## Mg2Pd2Al (space group Immm), +0.5% uniaxial strain along [001]
PET-OMAD-S (machine-learned potential) results
lowest ω_opt(Γ) (< 0 if imaginary): 66.78 1/cm

## Ga₅P₂AsSb₂ (space group No. 119), on the lattice of In5P2AsSb2
PET-MAD-S 1.6 (machine-learned potential) results
lowest ω_opt(Γ) (< 0 if imaginary): 50.67 1/cm

## Ti₆Nb₂VZn₃ (space group No. 65), +2.4% biaxial strain in the (001) plane
HSE results
DOS within ~0.4 eV of E_F: 0.992 states/eV per atom
strain-induced change in total energy: 7.239 meV per atom
mean biaxial stress (tension positive): 2.813 GPa

## CaBeSi2N4 (space group I-4)
SevenNet-0 (machine-learned potential) results
ΔE_f: -1.05 eV/atom

## Cd4MgS3Te2 (space group R3m)
r²SCAN results
ΔE_f: -0.83 eV/atom

## Al3NPAs (space group P3m1), +1% uniaxial strain along [1-100]
optB88-vdW results
calculated E_g: 0.00 eV

## TiPtS3Te (space group P3m1)
HSE06+D3(BJ) results
DOS within ~0.2 eV of E_F: 0.198 states/eV per atom
shear modulus (VRH average): 31.68 GPa
VRH-averaged elastic modulus E: 78.59 GPa
second-order elastic constant C11: 140.1 GPa
second-order elastic constant C12: 39.42 GPa
second-order elastic constant C13: 26.62 GPa

## YPtAs (space group No. 187)
vdW-DF2 results
V/N: 22.3 Å^3/atom

## La₆AsP₃Se₂ (space group No. 5)
r²SCAN results
DOS within ~0.4 eV of E_F: 0.334 states/eV per atom
ω_max(Γ) of the simulation cell: 257.2 1/cm
mixing energy relative to La₃As₂Se and La₃P₂Se in the Immm structure: 0.981 meV per atom

## Sn₂TeSe₅S (space group No. 8)
DFT-LDA results
remark: doubtful: it includes the strain energy of another functional's geometry
mixing energy relative to Sn₂TeS₆ and Sn₂TeSe₆ in the P3̄1m structure: 1.620 meV per atom

## AgIn₃P₂Se₂ (space group No. 115)
r²SCAN results
remark: doubtful
Tr(κ_L)/3 at 300 K: 2.269 W m-1 K-1
κ_lat ⊥ c at 300 K: 2.787 W m-1 K-1
average lattice thermal conductivity of the isotopically pure crystal at 300 K: 2.279 W m-1 K-1

## RbKAuP (space group No. 40)
GGA-PBEsol results
remark: doubtful
ε_s: 13.5

## Ta₂AlGaB₂ (space group No. 6)
RPA@r2SCAN results
mixing energy relative to TaAlB and TaGaB in the Cmcm structure: -4.246 meV per atom

## HfTiZr₂S₆Se₂ (space group No. 8)
rVV10 results
B_0: 38 GPa

## MgO (space group No. 225)
r²SCAN results
remark: without LO-TO splitting
maximum zone-center phonon frequency (no LO-TO splitting): 399 1/cm
measured: highest zone-centre phonon 401 cm⁻¹ (rocksalt, powder, IR absorption)

## YSeO₃F (space group No. 11), -0.75% uniaxial strain along [100]
r2SCAN+D3(BJ)-ATM results
ε_s: 8.0

## Si₄C₃Ge (space group No. 25), at 6 GPa
v2-sregTM results
DOS within ~0.2 eV of E_F: 0.099 states/eV per atom

## ordered In₀.₆Al₀.₄As (space group No. 160)
r²SCAN results
calculated E_g: 0.72 eV

## CaRuO₄ (space group No. 88), -1% biaxial strain in the (001) plane
r²SCAN results
maximum local spin moment: 0.906 μB
strain-induced change in total energy: 1.492 meV per atom
mean biaxial stress (tension positive): -1.881 GPa

## SrLa2S2H4 (space group I4/mmm)
r2SCAN+D3(BJ)-ATM results
ε_s: 14.1

## FrAuSe (space group Cmcm)
GGA-PBEsol results
B_0: 14 GPa

## IrRhZnAl (space group No. 216), -2.4% biaxial strain in the (110) plane
GGA-PBEsol results
remark: without LO-TO splitting
maximum zone-center phonon frequency (no LO-TO splitting): 361 1/cm

## TiVO₄ (space group No. 30)
r²SCAN results
V/N: 9.9 Å^3/atom

## NaAu₃TiS₄ (space group No. 215)
r²SCAN results
remark: doubtful
ε_s: 9.7